First-principles data

crystal & symmetry & system & theory & remark & top zone-centre optical mode [1/cm] & lab value \\
\hline
Ca$_2$SSe & R3m & - & GGA-PBEsol & without LO-TO splitting & 278 & - \\
BaLi$_2$AgZn & I4mm & - & GGA-PBEsol & without LO-TO splitting & 298 & - \\
Cu$_4$Ni$_2$Sn$_3$Sb$_3$ & R32 & biaxially strained by +2% in the (11$\bar{2}$0) plane & r²SCAN & without LO-TO splitting & 219 & - \\
wurtzite ZnO & P6$_3$mc & - & HISS & without LO-TO splitting & 576 & highest zone-centre phonon = 551.7 cm⁻¹ (single crystal, 10 K, inelastic neutron scattering) \\
CdHgSTe & Pmm2 & biaxially strained by +1.6% in the (001) plane & r²SCAN & without LO-TO splitting & 257 & - \\
TiNb$_5$ & Cmmm & - & GGA-PBEsol & without LO-TO splitting & 222 & - \\
K$_3$RbGe$_2$As$_4$ & Cm & +2% uniaxial deformation along [100] & GGA-PBEsol & without LO-TO splitting & 268 & - \\
Rb$_3$K$_3$OS$_2$ & Fmm2 & - & r2SCAN+D3(BJ)-ATM & without LO-TO splitting & 372 & - \\
SnS & P6$_3$mc & - & rVV10 & without LO-TO splitting & 275 & - \\
TiClI$_3$ & P6$_3$mc & - & optB88-vdW & without LO-TO splitting & 453 & - \\
RbCl2 & C2/m & - & r²SCAN & without LO-TO splitting & 369 & - \\
EuCuCoP$_2$ & I$\bar{4}$m2 & - & GGA-PBEsol & without LO-TO splitting & 342 & - \\